Computed values

According to DFT-PBEsol, Ag3Al2GaO6 (space group C2/m) has a static dielectric constant ε_0 of 11.0.
At the rVV10 level, Sn3S2Se2Te2 (space group P3m1, no. 156) shows a volume per atom of 27.8 Å³/atom.
At the DFT-PBEsol level, BaMgOS (space group P63mc, no. 186) shows an average electron effective mass of 0.30 m_0.
According to AM05, Mg2Cd3S5 (space group R3m, no. 160) has a volume per atom of 24.4 Å³/atom.
According to DFT-r2SCAN, SnGe3 (space group R3m, no. 160) has a volume per atom of 25.8 Å³/atom.
According to AM05, InGa3As2Sb2 (space group Amm2, no. 38) has a volume per atom of 27.7 Å³/atom.
At the DFT-HSE06 level, Ru3Co2Al5 (space group P2/m, no. 10) shows a calculated band gap of 0.00 eV.
At the DFT-HSE06 level, Pb2Be4S3Se3 (space group P3m1, no. 156) (remark: without LO-TO splitting) shows a highest Γ-point phonon frequency of 511 cm-1.
According to DFT-PBEsol, V5Ru (space group Cmmm, no. 65) (remark: without LO-TO splitting) has a highest Γ-point phonon frequency of 308 cm-1.
At the DFT-r2SCAN level, Pb2SnZnSe4 (space group Pm, no. 6) shows a calculated smallest direct gap of 1.720 eV.
According to SevenNet-l3i5 (machine-learned potential), TaAu3 (space group I4/mmm, no. 139) has an E_f of 0.06 eV atom⁻¹.
At the rVV10 level, beta-gallium monosulfide (space group P63/mmc, no. 194) (+1.2% shear strain between [1-100] and [0001]) (remark: without LO-TO splitting) shows a highest Γ-point phonon frequency of 343 cm-1. Experimentally, unstrained GaS (hexagonal layered, P63/mmc) has a highest zone-centre phonon of 360 cm⁻¹ (300 K, Raman spectroscopy).
According to r²SCAN+D3(BJ)-ATM, V5Mo (space group P-3m1) (-1.2% biaxial strain in the (0001) plane) has a volume per atom of 13.4 Å³/atom.
At the SevenNet-0 (machine-learned potential) level, NbMo2AlC2 (space group P63/mmc) (remark: without LO-TO splitting) shows a highest Γ-point phonon frequency of 596 cm-1.
At the PET-OMat-S (machine-learned potential) level, SnGe5C2 (space group Cmm2, no. 35) (at 2 GPa) (remark: without LO-TO splitting) shows a highest Γ-point phonon frequency of 524 cm-1.
At the rev-vdW-DF2 level, Pb2SiGe2C (space group P3m1, no. 156) (remark: doubtful: it includes the strain energy of another functional's geometry) shows an E_f of 0.64 eV atom⁻¹.
According to DFT-PBEsol, Ag2HgGeS2Te2 (space group C2, no. 5) (-4.5% uniaxial strain along [010]) has a frequency of the lowest Γ-point optical mode (negative values denote imaginary frequencies) of 23.77 cm-1.
At the MACE-MPA-0 (machine-learned potential) level, YNi3Cu2 (space group P6/mmm, no. 191) (+1.5% biaxial strain in the (0001) plane, other dimensions held) shows a frequency of the lowest Γ-point optical mode (negative values denote imaginary frequencies) of 57.86 cm-1.
According to DD-RSH-CAM, YSc2InN4 (space group I4/mmm, no. 139) (+2% uniaxial strain along [110]) has a calculated smallest direct gap of 1.798 eV.
At the SCAN level, BaMg2Zn (space group R3m, no. 160) (remark: doubtful: it includes the strain energy of another functional's geometry) shows an E_f of -0.08 eV atom⁻¹.
At the GFN1-xTB (tight binding) level, Ga3AlN4 (space group P-43m) (+1.6% biaxial strain in the (001) plane) shows a volume per atom of 13.0 Å³/atom.
According to DFT-r2SCAN, Mg2La (space group Fd-3m, no. 227) (on the lattice of Mg2Y) has a frequency of the lowest Γ-point optical mode (negative values denote imaginary frequencies) of 73.45 cm-1.
According to DFT-HSE06, MgAl2O4 (space group Cmcm) (+0.5% uniaxial strain along [001]) has a calculated smallest direct gap of 7.080 eV.
According to DFT-PBEsol, Mg2PbZnSe4 (space group I-42m) has a volume per atom of 27.7 Å³/atom.
At the DFT-r2SCAN level, HfV2WO10 (space group P4, no. 75) (remark: doubtful) shows an average electron effective mass of 1.08 m_0.
According to SCAN, MgLaAuGa (space group F-43m, no. 216) has a volume per atom of 22.4 Å³/atom.
At the DFT-HSE06 level, YMn2Pb2 (space group I4/mmm, no. 139) (remark: not the ground state) shows an E_f of -0.14 eV atom⁻¹.
At the MACE-MPA-0 (machine-learned potential) level, Y2CuZn (space group P4/mmm, no. 123) shows a frequency of the lowest Γ-point optical mode (negative values denote imaginary frequencies) of 87.73 cm-1.
At the DFT-PBEsol level, MgYNi2Si2 (space group P-3m1, no. 164) shows a frequency of the lowest Γ-point optical mode (negative values denote imaginary frequencies) of 101.4 cm-1, a phonon-limited in-plane resistivity ρ_ab at 300 K of 17.28 micro-ohm cm, a phonon-limited electrical resistivity ρ_c at 300 K of 40.84 micro-ohm cm, an electron-phonon coupling strength λ of 0.504 and an electron mean free path (EMFP) at 300 K of 5.557 nm.
According to DFT-r2SCAN, Ba6ZrO8 (space group Fm-3m) has an E_f of -2.99 eV atom⁻¹.
According to DFT-HSE06, Cu2ZnSiS2Te2 (space group C2, no. 5) (-1.5% biaxial strain in the (001) plane) has a calculated band gap of 1.79 eV.
According to DFT (LDA), Rb2TiF4Cl2 (space group C2/m, no. 12) has a volume per atom of 19.0 Å³/atom.